Computed values

compound, symmetry, system, functional, result, measured
clinocervantite (SbO2), -, treated as non-magnetic, DFT-r2SCAN, bulk modulus 103 GPa, "SbO2 (C2/c): bulk modulus 105 GPa (powder, 296 K, synchrotron XRD in a diamond anvil cell)"
Ti3B2C2, "R-3m, rhombohedral", -, r²SCAN+rVV10, volume 9.4 Å³ per atom, -
ilmenite-type NaNbO3, R-3, -, r²SCAN+rVV10, density 4.32 g/cm³; energy above competing phases 9 meV/atom; cohesive energy 6.06 eV/atom, "NaNbO3 (natroniobite): density 4.4 g/cm³ (natural mineral, specific gravity)"
Ta5Fe3Os2Sb5, "Imm2, orthorhombic", -, DFT-PBE, volume 18.7 Å³ per atom, -
ilmenite-type LiAsO3, R-3, -, DFT-PBE, net magnetic moment 0.00 μB per atom, -
CsZnAlSe3, P2221, -, DFT-r2SCAN, formation energy -1.11 eV per atom, -
Y2Te3, R-3m, -, DFT-PBE, calculated least direct gap 1.80 eV, -
BiAsSe3, "R3m, rhombohedral", -, rev-vdW-DF2, step in the vacuum level across a free layer 0.06 eV, -
V2FeH6, "Fm-3m, cubic", -, DFT-r2SCAN, density 4.69 g/cm³; energy above competing phases 123 meV/atom; cohesive energy 3.18 eV/atom; states at Fermi level 0.44 per eV per atom, -
SiCCl3F3, "C2/m, monoclinic", -, r²SCAN+rVV10, density 2.10 g/cm³; energy above competing phases 336 meV/atom; cohesive energy 3.98 eV/atom, -
Li6Hg2S5, Fmm2, -, DFT-r2SCAN, calculated band gap 3.09 eV, -
Y2Hf2O7, "P1, triclinic", -, DFT-r2SCAN, formation energy -3.84 eV per atom, -
K8Nb8V6O39, "P-3m1, trigonal", -, r²SCAN+rVV10, net magnetic moment 0.00 μB per atom, -
NaCoCrF6, "R3, rhombohedral", -, DFT-PBE, net magnetic moment 0.00 μB per atom, -
BaAl2Se4, "P4/nbm, tetragonal", -, DFT-PBE, net magnetic moment 0.00 μB per atom, -
Rb2NaCrF5, "P4/mmm, tetragonal", -, DFT-HSE06, largest atomic moment 2.90 μB; magnetisation 0.00 T; lead of parallel spins over the best other order -29 meV per magnetic atom, -
RhPt2Al2, "P4/mmm, tetragonal", -, DFT-r2SCAN, net magnetic moment 0.00 μB per atom, -
LiNiSbO4, "Imma, orthorhombic", -, r²SCAN+U, shear modulus 64 GPa; Young's modulus 161 GPa, -
Mg3NiS4, "Pm-3m, cubic", -, r²SCANh, net magnetic moment 0.00 μB per atom, -
brownmillerite-type Ca2MnAlO5, -, -, DFT-PBE, largest atomic moment 2.97 μB; magnetisation 0.00 T; lead of parallel spins over the best other order -23 meV per magnetic atom, -
ThGaSi, "I4_1md, tetragonal", treated as non-magnetic, DFT-r2SCAN, bulk modulus 105 GPa, -
La3YO6, "Pm, monoclinic", -, DFT-r2SCAN, volume 15.7 Å³ per atom, -
Lu2InC, P63/mmc, -, DFT-r2SCAN, density 9.45 g/cm³; energy above competing phases 17 meV/atom; cohesive energy 5.26 eV/atom; states at Fermi level 0.38 per eV per atom, -
Sc3Fe4AlGe, I212121, transition: Curie, "PBE force theorem, Monte Carlo", Curie temperature by the force theorem 551 K, -